{"formula": "Li2TeO4", "sg": "Imma", "experiment": "Li2TeO4 (P4122): volume 10.82 Å³/atom (diffraction)", "xc": "r2SCAN+rVV10", "mean atomic volume [Å³ per atom]": 10.7}
{"formula": "CoSi3BP4", "sg": "#1", "xc": "GGA-PBE", "mass per unit volume [g/cm^3]": 3.47, "E_compound − E_competing phases [meV/atom]": 20, "cohesive energy per atom [eV per atom]": 4.66}